Compound & Symmetry & Case & Functional & Atomic volume [A^3/atom] & experiment \\
\hline
rhombohedral ordered Cd$_{0.5}$Zn$_{0.5}$Se & R3m & (0001) biaxial strain, ε = -2% & vdW-DF2 & 27.5 & - \\
monoclinic IrSnTe & P2$_1$/c & - & PBEsol & 22.2 & - \\
tetragonal Sc$_3$HfZn$_4$ & P4/mmm & - & MACE-MPA-0 (machine-learned potential) & 18.4 & - \\
monoclinic ZrHfSe$_2$Te$_2$ & P2/m & - & rev-vdW-DF2 & 28.5 & - \\
In4P2AsSb & P3m1 & -2% biaxial strain in the (0001) plane & r2SCANh+SOC & 27.6 & - \\
tetragonal Mg$_3$Cu$_2$Tl & P4/mmm & - & r²SCAN & 18.2 & - \\
merenskyite (PdTe$_2$) & - & ε_[11$\bar{2}$0] = -1%, uniaxial & r²SCAN & 25.1 & unstrained PdTe2 (P-3m1): volume = 23.90 Å³/atom (113 K, diffraction) \\
ZnGa2Se4 & P-42m & - & r²SCAN & 24.0 & - \\
cubic Ga$_3$BN$_4$ & P$\bar{4}$3m & - & HSE06 & 9.8 & - \\
CsRb3Tl2In2Te4 & Pm & - & PBEsol & 41.2 & - \\
A15 Mo$_3$Ga & - & - & TM & 15.0 & volume = 15.05 Å³/atom (2 K, diffraction) \\
rhombohedral Sc$_2$SiGeSe$_6$ & R3 & (0001) biaxial strain, ε = -1.5% & rVV10 & 24.7 & - \\